DFT results

Within r2SCAN meta-GGA, Na₄SSe₂ in P4₂/mcm, No. 132 is found to have a formation enthalpy of -1.01 eV/atom.
O₁₃Pb₄Ru₄ in Pmma, No. 51 was studied in r2SCAN meta-GGA, where its V/N equals 13.0 Å3/atom.
TlAg47S24 in P2/m was studied in r2SCANh, where its density ρ equals 6.73 g cm⁻³ and its decomposition energy (negative if stable) equals 9 meV per atom.
Within r2SCAN meta-GGA, AlAuPd₂(102) in P4/mmm, No. 123 is found to have an E_surf of 1.38 J m-2.
Within r2SCAN+U, triclinic copper tungstate is found to have a V/N of 11.1 Å3/atom. When it is measured, the volume is 11.02 Å³/atom (diffraction).
ScTe₂(100) in Pa3̄, No. 205 was studied in r2SCAN+rVV10 (remark: perhaps lowered by a distortion), where its E_surf equals 0.35 J m-2.
Cr2W8N11 in Cmmm was studied in r2SCAN meta-GGA, where its max. atomic moment equals 1.52 Bohr magnetons, its magnetization equals 0.00 T, its spin polarization ratio at the Fermi energy (absolute value) equals 0.00 % and its FM stabilisation energy against the most favourable competing order equals -63 meV per magnetic atom.
Within r2SCAN meta-GGA, Hf₄NaP₇U₂ in P6̄m2, No. 187 is found to have a decomposition energy (negative if stable) of 19 meV per atom and a N(EF) of 0.37 per eV per atom.
Within r2SCAN+rVV10, Ba₃Se₅V in P3̄c1, No. 165 is found to have a V/N of 27.6 Å3/atom.
Within r2SCAN meta-GGA, the (102) surface of Ti2TcAl in P4/mmm is found to have a work function of 4.51 eV.
Within r2SCAN meta-GGA, AlLi₃Sb₂(102) in I4̄2d, No. 122 is found to have an E_surf of 0.51 J m-2.
BaO₅Sn₂ in P1̄, No. 2 was studied in HSE06 hybrid DFT, where its V/N equals 16.3 Å3/atom.